* MnPd<sub>2</sub>Sb in P4/mmm, spin-unpolarized: rSCAN computed band gap 0.0 eV
* α-NaVO3 in C2/c, -2% biaxial strain in the (001) plane: revPBE computed band gap 3.2 eV; vs lab value: unstrained NaVO3 (C2/c): band gap 3.1 eV (powder, 295 K, diffuse reflectance)